DFT results

Crystal & Space group & Case & Method & Remark & Result & lab value \\
\hline
monoclinic ordered In0.6Al0.4P & C2/m & Si dopant on an Al site (Si_Al), sublattice concentration 1/6 & r2SCAN+rVV10 & doubtful: the cells may differ in a second way, such as a distortion that only some of them made, so their differences needn't come from the stated change & N(E) within ~0.4 eV of E_F 0.243 states/eV per atom & - \\
monoclinic TaSn3S4Se4 & Pm & isolated sheet, 2 layers thick & HISS & doubtful & N(E) within ~0.2 eV of E_F 0.177 states/eV per atom & - \\
hexagonal V2W(10-10) slab & P63/mmc & 4.2 Å slab & DFT-LDA & - & vacuum work function 4.56 eV & - \\
hexagonal YbCu2 & P63/mmc & - & hybrid DFT (HSE06) & - & N(E) within ~0.4 eV of E_F 0.417 states/eV per atom & - \\
rhombohedral HfW2C2 & R-3m & P dopant on a C site (P_C), sublattice concentration 1/14 & OFR2 & doubtful: it includes the strain energy of another functional's geometry & energy of substitution 1.51 eV & - \\
W3Mo2GeSi9 & Fmm2 & neutral Mo vacancy, 45-atom cell & BEEF-vdW & - & N(E) within ~0.4 eV of E_F 0.148 states/eV per atom & - \\
B3AlNAs3 & Amm2 & - & DFT (PBEsol) & - & θ_D^el 646.6 K & - \\
orthorhombic ordered Bi2S1.5Se1.5(010) slab & Pmc21 & 11.5 Å slab & hybrid DFT (HSE06) & - & E_vac − E_CBM 3.94 eV & - \\
tetragonal Ba2AuGa3Ge4 & P-4m2 & neutral Au-on-Ga antisite (Au_Ga) (5-fold site), 40-atom supercell & hybrid DFT (HSE06) & - & N(E) within ~0.4 eV of E_F 0.273 states/eV per atom & - \\
cubic Tl2PtCl6 & Fm-3m & - & r2SCAN+SOC & - & cell volume per atom 26.4 A^3/atom & volume 25.79 Å³/atom (diffraction) \\
orthorhombic ThCrS3(001) slab & Pnma & 11.7 Å slab & hybrid DFT (HSE06) & not the ground state; doubtful & E_vac − E_CBM 3.74 eV & - \\
Mg2ZrRh & I4/mmm & (100) surface, 10.7 Å film & r2SCAN+SOC & - & vacuum work function 3.71 eV & - \\
tetragonal La3Pd2Si2N3 & I4/mmm & - & hybrid DFT (HSE06) & doubtful: it includes the strain energy of another functional's geometry & ΔE_f -1.26 eV/atom & - \\
monoclinic NaFeO2 & Pc & - & DFT-LDA & - & largest local magnetic moment (spin contribution) 3.506 Bohr magnetons & NaFeO2 (β, Pna21): ordered moment 4.2 μB (for Fe, 290 K) \\
cubic Cr2Pt6B & Fm-3m & - & DFT (PBEsol) & without LO-TO splitting & ω_max(Γ) 638 1/cm & - \\
UAs & Fm-3m & Zn substituting for As, 1 in 16 & DFT-LDA & doubtful: it includes the strain energy of another functional's geometry & energy of substitution 3.57 eV & - \\